Computed values

Compound; Symmetry; Case; Functional; Remark; Result; measured
Sn4SSe2Te; P4/mmm; -; DFT-LDA; -; bulk modulus K 59 GPa; -
C12H14N2O2Te4; P21/c, monoclinic; -; rVV10; -; lowest zone-center optical phonon frequency (negative if imaginary) 20.77 cm-1; -
magnesium iron hydride; Fm-3m, cubic; under +2.25% shear between [110] and [001]; PBE0; -; computed electronic band gap 4.65 eV; -
Sc4CoRu3C8; I-42m; at 6 GPa; HSE; -; computed electronic band gap 0.00 eV; -
Sr6TeS4Se; C2/m, monoclinic; at p = 1.5 GPa; HSE; -; "maximum distance from S to its first-shell neighbors 3.101 Å; volumetric change -3.002 %"; -
Ge6Se5Te; C2/m; -1% uniaxial strain along [010]; MACE-MPA-0 (machine-learned potential); -; mean atomic volume 23.8 Å3/atom; -
ordered TaTe1.25S0.75; Cm, monoclinic; -; r²SCAN; doubtful: it includes the strain energy of another functional's geometry; formation energy from the elements -0.70 eV/atom; -
In3Ga3Sb2As4; P3m1, trigonal; -; vdW-DF2; -; "G_Hill 19.60 GPa; Young's modulus E in the Hill approximation 49.61 GPa; elastic stiffness coefficient c11 60.10 GPa; elastic stiffness coefficient c12 24.42 GPa; elastic stiffness coefficient c13 16.91 GPa; elastic stiffness coefficient c33 81.44 GPa"; -
chalcopyrite cadmium silicon arsenide; -; -2.25% biaxial strain parallel to (100), zero out-of-plane strain; HSE; -; computed electronic band gap 1.67 eV; unstrained CdSiAs2 (I-42d): band gap = 1.6 eV
RbCoF3; P4/mmm; -; GGA-PBEsol; doubtful: it relaxed to a cell whose proportions differ from the given one's by over 8%; formation energy from the elements -2.14 eV/atom; -
cubic LaCuO3; -; -; r²SCAN+SOC; -; mean atomic volume 11.3 Å3/atom; LaCuO3 (P4/mmm): volume = 11.59 Å³/atom (diffraction)
Mg2CdZnSe4; I-42m; -; revM06; -; computed electronic band gap 4.15 eV; -
InGa5Te3Se3; Cm, monoclinic; -; r²SCAN+D3(BJ); -; formation energy from the elements -0.52 eV/atom; -
SnGeSi6; I-4; +2.4% biaxial strain in the (100) plane; MACE-MPA-0 (machine-learned potential); -; mean atomic volume 23.1 Å3/atom; -
HfAlNbN3; P-3m1; P-3m1 order with 0% unlike pairs; HSE; -; computed electronic band gap 0.00 eV; -
Pd7Cd; Fm-3m; -2.4% biaxial strain in the (110) plane; HISS; -; mean atomic volume 15.1 Å3/atom; -
ZnGaSnBi3 intermetallic; Imm2, orthorhombic; in the ZnGaSnSb3 lattice; HSE; -; computed electronic band gap 0.00 eV; -
ordered Cd0.5Hg0.25Zn0.25S; P1, triclinic; -; SevenNet-0 (machine-learned potential); -; formation energy from the elements -0.54 eV/atom; -
ordered Sc0.25Al0.75N; P-43m, cubic; -; r²SCAN+SOC; -; mean atomic volume 11.4 Å3/atom; -
CaCu2Al intermetallic; P63/mmc, hexagonal; -; GGA-PBEsol; -; formation energy from the elements -0.25 eV/atom; -
Sr8TiRuO12; R-3; -; HSE; -; net magnetization 0.09 μ_B/atom; -
Pb2Ca2SbBiSe; I4mm, tetragonal; -; GGA-PBEsol; -; computed electronic band gap 0.44 eV; -
ordered In0.2Ga0.8P0.6Sb0.4; Imm2, orthorhombic; +1.6% [001] uniaxial strain, lateral dimensions fixed; r²SCAN; -; "elastic strain energy 1.937 meV per atom; uniaxial normal stress (compression negative) 1.697 GPa"; -
ruthenium zinc silicide Ru3ZnSi2; P4/mmm, tetragonal; at p = 9 GPa; GGA-PBEsol; -; electronic density of states near the Fermi level (within about 0.2 eV) 0.609 states/eV per atom; -
RhNi3Cu3Al intermetallic; R3m, rhombohedral; -; rev-vdW-DF2; doubtful: it includes the strain energy of another functional's geometry; formation energy from the elements -0.09 eV/atom; -
tetragonal CHN; -; at p = 4 GPa; HSE06+D3; -; mean atomic volume 10.3 Å3/atom; -
molybdenum manganese selenide MoMnSe4; C2/m, monoclinic; -; DFT-LDA; -; computed electronic band gap 0.00 eV; -
lithium copper vanadium fluoride LiCuVF6; P312, trigonal; -; GGA-PBEsol; -; formation energy from the elements -2.48 eV/atom; -
C7H3F2N; P21/m; -; DFT-LDA; doubtful: it includes the strain energy of another functional's geometry; formation energy from the elements -0.26 eV/atom; -
ordered In0.875Ga0.125Se0.5S0.5; P3m1, trigonal; +1.5% isotropic strain within the (0001) plane; evGW0@r²SCAN; -; computed electronic band gap 1.26 eV; -
RbFeGaF6; P312; +1.2% shear strain between [0001] and [1-100]; HSE; -; "maximum site-projected spin moment 3.635 μB; σ_shear 0.139 GPa"; -
ordered AuGaSe1.75Te0.25; P3m1, trigonal; -; r²SCAN+D3(BJ); -; mean atomic volume 25.7 Å3/atom; -